Computed values

PET-OMat-S (machine-learned potential) predicts that ZrTi3N2 (space group Imma) (at 2 GPa) (remark: without LO-TO splitting) has a top zone-centre optical mode of 613 cm^-1.

HSE06 predicts that Ni2Ta4S7O5 (space group Amm2) (remark: doubtful: the cell and its end members may not have kept one structure) has an enthalpy of mixing ΔH<sub>mix</sub> from the P42/mnm end members NiTa<sub>2</sub>O<sub>6</sub> and NiTa<sub>2</sub>S<sub>6</sub> of 77.74 meV atom⁻¹.

HSE06 predicts that rock-salt ZnO (space group #225) (+1% strain applied along the [001] axis) (remark: without LO-TO splitting) has a top zone-centre optical mode of 249 cm^-1. Experimentally, unstrained ZnO (P63mc) has a highest zone-centre phonon of 551.7 cm⁻¹ (single crystal, 10 K, inelastic neutron scattering).

HSE06 gives LiAg<sub>2</sub>SbS<sub>4</sub> (space group #82) (-0.5% strain applied along the [110] axis) a V/N of 23.5 Å3/atom.